GGA-PBEsol predicts that Mn₂CoNi (#12) has an energy of formation of -0.03 eV/atom.

HSE12s predicts that CaCu4In (F-43m) has a density of states within about 0.4 eV of the Fermi level of 0.298 states/eV per atom.

HSE gives Ta₄Mo₅ (#139) a theoretical band gap of 0.00 eV.

GGA-PBEsol gives Ti2TaNbSe8 (Cm) a density of states within about 0.4 eV of the Fermi level of 0.440 states/eV per atom and an energy of mixing from TiNbSe4 and TiTaSe4 in the C2/m structure of -0.443 meV/atom.

HSE gives Ba₂Zn(110) (#139) (t_film = 11.5 Å) a work function of 2.47 eV.

r²SCAN predicts that Y₅RuCu₄(110) (#123) (t_film = 9.6 Å) has a theoretical band gap of 0.00 eV.

r2SCAN+SOC predicts that a neutral barium-site vacancy (V_Ba) in Ba₂Pt₅Ga₄ (#69) (33-atom supercell, elemental reference states) (remark: doubtful: it includes the strain energy of another functional's geometry) has a defect formation energy of 2.93 eV.

AM05 predicts that MgLaNO(100) (#29) (t_film = 11.4 Å) has an ionization energy of 3.23 eV.

HSE gives a neutral Te interstitial in CaIn2SnTe4 (P2/m) (32-atom cell, from the pure elements) (remark: doubtful: it includes the strain energy of another functional's geometry) a defect formation energy of 1.28 eV.

HSE gives a neutral Rb-on-Au antisite in Rb3K2AuBi2 (R-3m) (32-atom cell) a theoretical widest gap near the Fermi level of 0.683 eV and a theoretical gap between filled and empty levels of 0.683 eV.

vdW-DF predicts that Co₄NiCu(112̄0) (#156) (t_film = 4.9 Å) (remark: doubtful: it includes the strain energy of another functional's geometry) has a surface energy of 2.41 J/m2.

optB88-vdW gives substitutional bromine on the iodine site (Br_I) (site 1 of 2) in Y₇RuI₁₂ (#148) (on 1 of 24 sublattice sites) a density of states within about 0.4 eV of the Fermi level of 0.493 states/eV per atom.

r2SCAN+D3(BJ) predicts that Ca₃Sn (#176) has a volume of 30.7 Å³/atom.

r²SCAN gives substitutional scandium on the calcium site (Sc_Ca) (12-fold site) in Ca₃Pd₉B₂Ge (#147) (on 1 of 9 sublattice sites) a substitution energy of -0.73 eV.

r²SCAN gives RuCoNi₂(112̄0) (#166) (t_film = 5.1 Å) (remark: doubtful: it includes the strain energy of another functional's geometry) a surface energy of 2.46 J/m2.

r²SCAN predicts that ZrNbGa(100) (#139) (t_film = 3.8 Å) has a work function of 3.73 eV.

GAM predicts that substitutional zinc on the magnesium site (Zn_Mg) (site 2 of 3) in Ba₂Mg₄GaSn₃ (#21) (on 1 of 12 sublattice sites) has a density of states within about 0.4 eV of the Fermi level of 0.372 states/eV per atom.

mBEEF gives Mg2ScTi3S8 (R-3m) (remark: doubtful: the average over energy may be far from the value at the Fermi level itself, and can even change the other way) a density of states within about 0.4 eV of the Fermi level of 0.645 states/eV per atom.

GGA-PBEsol predicts that NiAu₄Cu₅ (#123) has a bulk modulus of 176 GPa.

HSE predicts that substitutional cadmium on the indium site (Cd_In) in InVSe₂ (#187) (on 1 of 9 sublattice sites) has a density of states within about 0.4 eV of the Fermi level of 0.426 states/eV per atom.

r²SCAN predicts that La₂RhNi₈Al (#65) has a density of states within about 0.4 eV of the Fermi level of 0.933 states/eV per atom.

r²SCAN predicts that neutral interstitial cesium (Csᵢ) in CsCuSe (#63) (calculated in a cell of 36 atoms) (remark: doubtful) has a net spin moment of the cell of 0.250 μB and a largest spin moment on one atom of 0.007 μB.

GGA-PBEsol predicts that PdAu₃Sn₆(001) (#14) (t_film = 14.4 Å) has a mean distance to the nearest neighbour of 2.700 Å, a distance between the film's outermost nuclei of 13.62 Å and a shortest distance between two atoms of 2.649 Å.

In experiments on FeSi (P213), the density is 6.1 g/cm³ (300 K). In experiments on FeSi (Pm-3m), a = 2.77 Å (film, X-ray diffraction). r²SCAN gives iron monosilicide (#221) a lattice constant a of 2.729 Å, a density of 6.857 g/cm³, a mean distance to the nearest neighbour of 2.363 Å and a mean distance from Si to its 8 nearest neighbours of 2.363 Å.